chalcopyrite CuGaSe2 (I-42d), at 2 GPa
functional: r²SCAN
a: 5.558 Å
c lattice constant: 11.00 Å
density: 5.692 g/cm^3
nearest-neighbor distance averaged over all atoms: 2.391 Å
shortest Ga–X distance (X in the first shell): 2.413 Å
longest Ga bond length in the first coordination shell: 2.413 Å
experiment: CuGaSe2 (I-42d) at ambient pressure: a = 5.614 Å; CuGaSe2 (chalcopyrite, I-42d) at ambient pressure: density 5.56 g/cm³

Ni4AgSb (#12)
functional: r²SCAN
a: 4.461 Å
unit cell dimension b: 8.060 Å
c lattice constant: 4.437 Å
density: 9.880 g/cm^3
nearest-neighbor distance averaged over all atoms: 2.570 Å
angle β between the conventional lattice vectors a and c: 101.9 degrees

V4AuC2S (#187)
functional: r²SCAN
a: 3.042 Å
c lattice constant: 11.79 Å
density: 8.030 g/cm^3
nearest-neighbor distance averaged over all atoms: 2.171 Å

HfSeTe (#156), under biaxial strain of +3% in the (0001) plane
functional: r2SCAN+D3(BJ)
a: 3.978 Å
c lattice constant: 6.416 Å
density: 7.271 g/cm^3
nearest-neighbor distance averaged over all atoms: 2.764 Å
shortest Hf–X distance (X in the first shell): 2.693 Å
longest Hf bond length in the first coordination shell: 2.907 Å

NiAs-type MgSe (P63/mmc), -1.5% biaxial strain in the (0001) plane
functional: r²SCAN
a: 3.783 Å
c lattice constant: 6.440 Å
density: 4.296 g/cm^3
nearest-neighbor distance averaged over all atoms: 2.714 Å
shortest Mg–X distance (X in the first shell): 2.714 Å
longest Mg bond length in the first coordination shell: 2.714 Å
experiment: unstrained MgSe (phase not stated): density 4.21 g/cm³

VFeRhPt (#47), uniaxially strained by +1% along [001]
functional: r²SCAN
remark: doubtful
a: 3.684 Å
unit cell dimension b: 3.799 Å
c lattice constant: 3.921 Å
density: 12.25 g/cm^3
nearest-neighbor distance averaged over all atoms: 2.646 Å
shortest Rh–X distance (X in the first shell): 2.646 Å

La2Ag3AuSi4 (#21), under 1.5 GPa pressure
functional: r²SCAN
a: 6.092 Å
unit cell dimension b: 10.51 Å
c lattice constant: 6.067 Å
density: 7.790 g/cm^3
nearest-neighbor distance averaged over all atoms: 2.620 Å
shortest Au–X distance (X in the first shell): 2.584 Å

CuZn2AlS4 (#121)
functional: r²SCAN
a: 5.342 Å
c lattice constant: 10.63 Å
density: 3.826 g/cm^3
nearest-neighbor distance averaged over all atoms: 2.287 Å
mean separation ⟨d⟩ between zinc and its 4 closest neighbors: 2.332 Å

TiZr2S2Se4 (#12)
functional: rVV10
a: 13.64 Å
unit cell dimension b: 3.711 Å
c lattice constant: 8.811 Å
density: 4.708 g/cm^3
nearest-neighbor distance averaged over all atoms: 2.592 Å
angle β between the conventional lattice vectors a and c: 105.1 degrees

paramontroseite VO2
functional: r²SCAN
a: 9.285 Å
unit cell dimension b: 2.835 Å
c lattice constant: 4.808 Å
density: 4.353 g/cm^3
nearest-neighbor distance averaged over all atoms: 1.845 Å
shortest O–X distance (X in the first shell): 1.835 Å
experiment: a = 9.446 Å (quoted from Muller and Joubert, on the paper's own axes), density 4 g/cm³ (paramontroseite, orthorhombic)

infinite-layer LaNiO2
functional: PBEsol
a: 3.885 Å
c lattice constant: 3.350 Å
density: 7.540 g/cm^3
nearest-neighbor distance averaged over all atoms: 2.098 Å
shortest Ni–X distance (X in the first shell): 1.943 Å
longest Ni bond length in the first coordination shell: 1.943 Å
experiment: a = 3.958, c = 3.363 Å (infinite-layer tetragonal, 300 K, powder XRD)

fcc Ca (Fm-3m)
functional: r²SCAN
a: 5.567 Å
density: 1.543 g/cm^3
nearest-neighbor distance averaged over all atoms: 3.936 Å
shortest Ca–X distance (X in the first shell): 3.936 Å
longest Ca bond length in the first coordination shell: 3.936 Å
experiment: a = 5.57 Å, density 1.55 g/cm³ (α, 300 K)